With DFT (PBE), we obtain for tetragonal Hf₂Si₂PCl in #99 a cell length a of 3.573 Å, a lattice parameter c of 8.088 Å, a volumetric mass density of 7.712 g/cm3 and a mean nearest-neighbour (NN) spacing of 2.638 Å.
With DFT (PBE), we obtain for an atomically thin sheet of AlBP₂ a calculated electronic band gap of 1.67 eV.
With DFT (PBEsol), we obtain for CuAu-ordered Ga₂SbAs in #115 a volume of 25.6 Å³/atom.
With PET-MAD-S 1.6 (machine-learned potential), we obtain for Mg5S3Se2 in R3m a modulus of rigidity (Hill average) of 19.70 GPa, a Young's modulus (Voigt–Reuss–Hill average) of 52.60 GPa, a C11 of 86.29 GPa, a C12 of 39.61 GPa, a C13 of 33.46 GPa and a C33 of 92.10 GPa.
Calculations on V3WC4 in Pm-3m with revPBE yield a N(E) within ~0.2 eV of E_F of 0.534 states/eV per atom.
Calculations on orthorhombic lithium zinc phosphate (LiZnPO₄) in #62 with DFT (PBEsol) yield a ΔH_f of -2.19 eV atom⁻¹.
Calculations on CeAlSn in I41md (-1.6% biaxial strain in the (001) plane) with DFT (PBEsol) yield a volume of 24.4 Å³/atom.
With DFT (PBE), we obtain for trigonal GeSi₇C₈ in #156 (-0.75% axial strain in the [0001] direction) a volume of 10.6 Å³/atom.
Calculations on trigonal BAlAsBi in #156 with HSE06 hybrid DFT yield a calculated electronic band gap of 0.00 eV.
Calculations on orthorhombic LiFeHf₂O₆ in #38 with r2SCAN meta-GGA (remark: not the ground state; doubtful) yield a lattice parameter c of 6.112 Å.
With r2SCAN meta-GGA, we obtain for HfGeSi4N8 in R3m (-1% biaxial strain in the (10-10) plane) a conduction-band effective mass of 0.37 m_0.
Calculations on monoclinic Ba₂LaTaO₆ in #12 with MACE-MPA-0+D3(BJ) (machine-learned potential) yield a volume of 16.3 Å³/atom.
With DFT (PBE), we obtain for TiNbC2 in R-3m a N(E) within ~0.2 eV of E_F of 0.316 states/eV per atom and a Fermi velocity averaged over the Fermi surface of 6.150 10⁵ m/s.
With WC, we obtain for tetragonal Ru₂Ni in #129 (biaxially strained by +2% in the (100) plane) a N(E) within ~0.2 eV of E_F of 1.337 states/eV per atom.
Calculations on rhombohedral Mg₂AsI in #160 with DFT (PBEsol) yield a cell length a of 4.420 Å, a lattice parameter c of 22.14 Å, a volumetric mass density of 3.331 g/cm3, a mean nearest-neighbour (NN) spacing of 2.609 Å, a shortest I nearest-neighbour distance of 2.942 Å and a largest I–ligand distance in the first coordination shell of 3.305 Å.
Calculations on trigonal In₄Se₃S in #156 with rev-vdW-DF2 (remark: doubtful: the gap is so narrow that the bands may be inverted) yield a conduction-band effective mass of 0.06 m_0.
With PET-OMat-S (machine-learned potential), we obtain for Fe4CoNi2 in R-3m a volume of 11.4 Å³/atom.
Calculations on Pt2Si in I4/mmm (+0.5% biaxial strain in the (001) plane) with PET-OMAD-S (machine-learned potential) (remark: without LO-TO splitting) yield a highest phonon wavenumber at q = 0 (without LO–TO splitting) of 327 cm-1.
Calculations on HfTiO4 in P-4m2 (on the lattice of HfZrO4) with DFT (PBEsol) yield a mean nearest-neighbour (NN) spacing of 2.005 Å and a mean distance between the titanium site and the 4 closest atoms of 1.983 Å.
Calculations on orthorhombic MnFeCoNi₅ in #25 (biaxially strained by -0.5% in the (001) plane) with MACE-MPA-0 (machine-learned potential) yield a volume of 11.3 Å³/atom.
Calculations on Ti2ZrCN2 in I4/mmm (-1.5% biaxial strain in the (110) plane) with r2SCAN meta-GGA yield a volume of 10.5 Å³/atom.
With DFT (PBE), we obtain for NiSi2 in Fm-3m (-1.2% biaxial strain in the (001) plane) (remark: without LO-TO splitting) a highest phonon wavenumber at q = 0 (without LO–TO splitting) of 328 cm-1.
With MACE-MPA-0 (machine-learned potential), we obtain for BaTi2HfO6 in P4/mmm a lowest q = 0 optical phonon frequency ν_opt (minus sign if imaginary) of -168.4 cm-1.
With RPBE, we obtain for hexagonal GaNbC₂ in #186 a hole conductivity effective mass (directional harmonic mean) of 0.652 m_0.
With revPBE, we obtain for rhombohedral NaNdS₂ in #166 (biaxially strained by +1% in the (0001) plane) a magnetization M of 0.75 Bohr magnetons per atom.
With r2SCAN+D3(BJ), we obtain for monoclinic MoReS₃Se in #6 a calculated electronic band gap of 0.00 eV.
Calculations on monoclinic BaNCTeCl in #11 (biaxially strained by +1.2% in the (100) plane) with PET-OMat-S (machine-learned potential) yield a volume of 28.6 Å³/atom.
With SCAN, we obtain for orthorhombic InAl₅Sb₂As₄ in #25 (remark: doubtful) a hole conductivity effective mass (directional harmonic mean) of 0.339 m_0.
With DFT (PBEsol), we obtain for cubic ScAl₃N₄ in #221 (+2% axial strain in the [110] direction) (remark: without LO-TO splitting) a highest phonon wavenumber at q = 0 (without LO–TO splitting) of 717 cm-1.
In the lab, Ni (Fm-3m) shows an ordered moment of 0.6 μB (for Ni, reduced to saturation at 0 K). With DFT (PBEsol), we obtain for tetragonal nickel (Ni) in #139 a DOS at the Fermi level of 1.291 states/eV per atom, a Fermi velocity averaged over the Fermi surface of 3.458 10⁵ m/s, a near-E_F spin polarization of -72.75 %, a largest on-site spin moment of 0.592 μ_B and an energy relative to fcc of 84.24 meV/atom.
Calculations on In5GaAl2As6Sb2 in Pm (on the lattice of In5GaAl2P6Sb2) with r2SCAN meta-GGA yield a mean nearest-neighbour (NN) spacing of 2.515 Å and a mean distance between the arsenic site and the 4 closest atoms of 2.526 Å.
With DFT (PBEsol), we obtain for rhombohedral Li₄PCl in #166 (biaxially strained by -4.5% in the (0001) plane) a calculated electronic band gap of 0.54 eV.